First-principles data

Formula  Space group  Case  Functional  Remark  Result  lab value
ordered Sc0.75In0.25N  C2/m  biaxially strained by -1.5% in the (001) plane  revTPSS  -  hole effective mass (harmonic mean over directions) 0.408 m_e  -
ordered CdBeS1.5Te0.5  P3m1  -  MACE-MPA-0 (machine-learned potential)  without LO-TO splitting  top zone-centre optical mode 582 cm⁻¹  -
half-Heusler TiNiGe  F-43m  -  PW91  -  calculated smallest direct gap 1.312 eV  -
KPb2PCl2  P-6m2  -  PET-MAD-S 1.6 (machine-learned potential)  -  elastic tensor component C44 17.67 GPa  -
PbMgBr2I2  Pmm2  -  PBE+D3(BJ)  -  electron band mass 0.98 m_e  -
Si3Ge2C3  Cmm2  biaxially strained by +1.5% in the (001) plane  DFT-PBE  doubtful: the gap is so narrow that the bands may be crossed or inverted  calculated bandgap energy 0.11 eV  -
CoNi3Si8  P4/mmm  -  DFT (LDA)  -  mean density of states in a window of roughly ±0.4 eV centred on EF 0.200 states/eV per atom  -
ordered Hg0.5Zn0.5S0.5Se0.5  R3m  -  rev-vdW-DF2  -  atomic volume 24.7 Å³ per atom  -
ordered Zr0.5Ti0.5O2  P2/c  +2% biaxial strain parallel to (010), zero out-of-plane strain  DFT-PBE  doubtful  hole effective mass (harmonic mean over directions) 1.893 m_e  -
Cd3In2GeO8  Cm  -  MACE-MPA-0 (machine-learned potential)  -  lowest optical phonon frequency at Γ (imaginary shown as negative) -94.47 cm⁻¹  -
NiAs-type manganese mononitride  -  -  DFT-PBE  not the ground state  ρ 6.807 g/cm3; average nearest-neighbor distance 2.037 Å; cell length a 2.799 Å; c 4.957 Å; average Mn-site bond length (6 nearest neighbors) 2.037 Å  -
Ge3Si11  Imm2  at a pressure of 1.5 GPa  DFT-PBE  -  hole effective mass (harmonic mean over directions) 0.195 m_e  -
LaB2  P6/mmm  biaxially strained by -1.5% in the (11-20) plane  DFT-PBE  without LO-TO splitting  top zone-centre optical mode 600 cm⁻¹  -
Bi-IV  Cmce  -1.6% biaxial strain in the (001) plane  DFT-PBEsol  -  longest Bi–neighbour distance in the first coordination sphere 3.639 Å; strain perpendicular to the (001) plane 1.575 %  -
ordered CdSe0.5Te0.5  R3m  +2% biaxial strain parallel to (0001), zero out-of-plane strain  Stillinger-Weber (force field)  -  lowest optical phonon frequency at Γ (imaginary shown as negative) 61.88 cm⁻¹  -
TlVC2  R3m  -  WC  -  calculated bandgap energy 0.23 eV  -
VSSe  P3m1  -  DFT-r2SCAN  doubtful  magnetization M 0.30 μ_B/atom  -
Al3PSb2  Imm2  cell parameters taken from Ga3PSb2  DFT (LDA)  -  calculated bandgap energy 0.74 eV  -
GaAlNP  P3m1  +1.6% biaxial strain in the (0001) plane  PBE+D3(BJ)  -  atomic volume 15.6 Å³ per atom  -
Ga5AlPAs5  P3m1  -  GFN1-xTB (tight binding)  -  elastic tensor component C44 21.40 GPa  -
B2 CoAl  Pm-3m  -  DFT-PBE  -  mean magnitude of the group velocity on the Fermi surface 3.081 10⁵ m/s; shear modulus (VRH average) 109.7 GPa; Hill-averaged Young's modulus 273.5 GPa; elastic tensor component C12 129.6 GPa; elastic tensor component C44 141.0 GPa; transverse sound velocity vt of the polycrystalline aggregate 4.222 km/s  Young's modulus = 300 GPa
SnSi3CGe3  Amm2  -  PET-OMat-S (machine-learned potential)  without LO-TO splitting  top zone-centre optical mode 603 cm⁻¹  -
FeCoPt  Imm2  -  DFT-PBEsol  -  magnetization M 1.59 μ_B/atom  -
4H-SiC  P63mc  +1% biaxial strain in the (0001) plane  SCAN  -  calculated bandgap energy 2.59 eV  unstrained SiC (4H, P63mc): band gap = 3.2 eV (300 K)
ordered Cd0.5Hg0.5S0.5Te0.5  P3m1  under uniaxial strain of +0.5% in the [0001] direction  PBE+D3(BJ)  -  lowest optical phonon frequency at Γ (imaginary shown as negative) 18.78 cm⁻¹  -
InScSTe2  -  sheet  DFT-PBE  -  calculated bandgap energy 0.29 eV  -
PbBrI  P3m1  +1.6% biaxial strain in the (0001) plane, other dimensions held  DFT (LDA)  -  elastic strain energy 3.090 meV/atom; mean biaxial stress (tension positive) 0.848 GPa  -
CrReO6  P4/mmm  -  PET-MAD-S 1.6 (machine-learned potential)  -  atomic volume 12.4 Å³ per atom  -
YHg  Pm-3m  -  DFT-r2SCAN  -  atomic volume 25.5 Å³ per atom  volume = 24.92 Å³/atom (diffraction)
HfWS2Se2  -  sheet  HSEsol  doubtful: this k-mesh is coarse for a metal  vacuum work function 5.29 eV  -
MnCoPtNi  Pmmm  -  DFT-PBEsol  -  formation energy per atom -0.12 eV atom⁻¹  -
spinel magnesium gallium oxide  Fd-3m  biaxially strained by -2% in the (001) plane  HSE06@PBE  -  calculated bandgap energy 4.75 eV  -